Computed values

[GGA-PBEsol] Ti₂ZrHfSi₄ [Pm], biaxial ε_∥ = +2%, (010) plane: cell volume per atom = 16.2 Å³ per atom
[GGA-PBEsol] FeSc₃Y₃Sb₂ [Amm2], -1% strain applied along the [010] axis: cell volume per atom = 23.4 Å³ per atom
[PBE+D3(BJ)] TaW₃S₈ [P-6m2]: N(E) within ~0.4 eV of E_F = 0.173 states/eV per atom
[PET-OMat-S (machine-learned potential)] Al₅P₃Sb₂ [R3m]: B_0 = 63 GPa
[r²SCAN+rVV10] Be [P6₃/mmc]: cell volume per atom = 7.9 Å³ per atom [expt.: volume = 8.11 Å³/atom (diffraction)]
[PBE+D3(BJ)] Pb₂K [Fd-3m]: cell volume per atom = 34.8 Å³ per atom [expt.: Pb2K (P63/mmc): volume = 34.44 Å³/atom (diffraction)]
[optB86b-vdW] Ti2HfCN2 [Imm2]: calculated E_g = 0.00 eV
[PW91] moissanite-6H (SiC), relaxed from P63mc polymorph 2 (remark: doubtful: it includes the strain energy of another functional's geometry): enthalpy of formation = -0.28 eV per atom [expt.: formation enthalpy = -65.2 kJ/mol (6H, 298 K)]
[PET-MAD-S 1.6 (machine-learned potential)] ilmenite TiMgO₃, under 10 GPa: cell volume per atom = 9.7 Å³ per atom [expt.: TiMgO3 (R-3) at ambient pressure: volume = 10.25 Å³/atom (diffraction)]
[SevenNet-l3i5 (machine-learned potential)] InAlGa2O6 [Cm]: cell volume per atom = 11.8 Å³ per atom
[RPBE+U] FeBa₂HgO₄ [P4/mmm]: net magnetic moment μ = 0.49 Bohr magnetons per atom
[GGA-PBE] SnPb₇S₄Se₄ [Cmmm], biaxial ε_∥ = -1.5%, (100) plane: E_strained − E_unstrained = 4.032 meV atom⁻¹, mean in-plane stress (negative in compression) = -1.550 GPa
[GGA-PBEsol] Al₂GaP₃ [I-4m2]: cell volume per atom = 20.3 Å³ per atom
[GGA-PBE] ZrHfSeS₃O₂, two-dimensional (2D) nanosheet, under an in-plane biaxial strain of +2% (remark: doubtful): VBM depth below vacuum = 5.49 eV
[PBE+D4] Ag₆NBr₃ [Fm-3m] (remark: doubtful): N(E) within ~0.2 eV of E_F = 0.041 states/eV per atom
[GGA-PBEsol] ScCuSe₂ [I-42d], at the lattice parameters of CuInSe₂: calculated direct band gap = 1.323 eV